DFT results

W
functional: PBEsol
bulk modulus B$_{0}$: 326 GPa
experiment: bulk modulus 311 GPa (bcc)

Ag (Fm-3m)
functional: PBEsol
atomic volume: 16.6 Å3/atom
experiment: volume 17.06 Å³/atom (diffraction)

ScCuSn (F-43m)
functional: r2SCAN
atomic volume: 19.9 Å3/atom

alpha-Ta$_{2}$C, under 3 GPa
functional: PBEsol
atomic volume: 13.5 Å3/atom
experiment: Ta2C (P-3m1) at ambient pressure: volume 13.77 Å³/atom (293 K, diffraction)